crystal, space group, measured, functional, longitudinal sound velocity vl (polycrystalline) [km/s], vt (polycrystal) [km/s], elastic Debye temperature θD [K]
diamond cubic Si, Fd-3m, "longitudinal speed of sound 8.43 km/s (approximate), transverse speed of sound 5.3 km/s (cubic), Debye temperature 640 K (bulk value)", GFN1-xTB (tight binding), 8.309, 4.698, 555.4
orthorhombic SnSi2Ge3, "Cmc2_1, no. 36", -, PET-OMAD-S (machine-learned potential), 4.966, 2.809, 325.7
bcc Fe, -, "longitudinal speed of sound 5900 m/s (typical value), transverse speed of sound 3.26 km/s (polycrystal), Debye temperature 453 K (calorimetric, heat capacity Debye fit)", PET-OMat-S (machine-learned potential), 5.326, 3.162, 463.3
zinc-blende CdSe, -, "CdSe (P63mc): longitudinal speed of sound 3.57 km/s (single crystal, low temperature, resonant Brillouin scattering), transverse speed of sound 1.54 km/s (single crystal, 300 K, piezoelectrically active shear mode), Debye temperature 181.7 K (at 0 K)", DFT (r2SCAN), 3.614, 1.661, 181.4
A15 Mo3Pt, "Pm-3n, no. 223", -, EAM (force field), 5.667, 2.912, 385.0
NaCl (sodium chloride), -, "longitudinal speed of sound 4.549 km/s (halite), transverse speed of sound 2.63 km/s (halite, isotropic polycrystal average), Debye temperature 281 K (rock salt)", SevenNet-l3i5 (machine-learned potential), 4.528, 2.562, 298.1
L12 LaPb3, "Pm-3m, no. 221", -, PET-OMat-S (machine-learned potential), 2.581, 1.320, 140.2
orthorhombic Mg2Hg2SeS3, "Fmm2, no. 42", -, DFT-PBEsol, 3.844, 1.750, 201.5
monoclinic In2GaAl3SbAs5, "Cm, no. 8", -, PET-OMat-S (machine-learned potential), 4.623, 2.634, 292.3
monoclinic SnSi4GeC4, "Cm, no. 8", -, PET-OMAD-S (machine-learned potential), 8.173, 4.870, 682.4
B3 AgBr, -, "AgBr (Fm-3m): longitudinal speed of sound 2.9 km/s, Debye temperature 150 K", GFN1-xTB (tight binding), 3.022, 1.066, 114.0
monoclinic In2Ga2AlSb2As3, "Cm, no. 8", -, MACE-MPA-0 (machine-learned potential), 4.073, 2.204, 240.4
diamond-cubic Ge, Fd-3m, "longitudinal speed of sound 5400 m/s (low frequency), transverse speed of sound 3.1 km/s (293 K), Debye temperature 374 K", Tersoff (force field), 5.361, 3.300, 383.3
cubic perovskite SrSnO3, -, -, DFT (r2SCAN), 6.937, 4.026, 559.4
monoclinic ordered Sn0.375Si0.5Ge0.125, "Cm, no. 8", -, PET-MAD-S 1.6 (machine-learned potential), 4.845, 2.713, 304.6
tetragonal ordered Sn0.5Ge2.5N4, "I-4, no. 82", -, MACE-MPA-0 (machine-learned potential), 6.980, 3.729, 535.8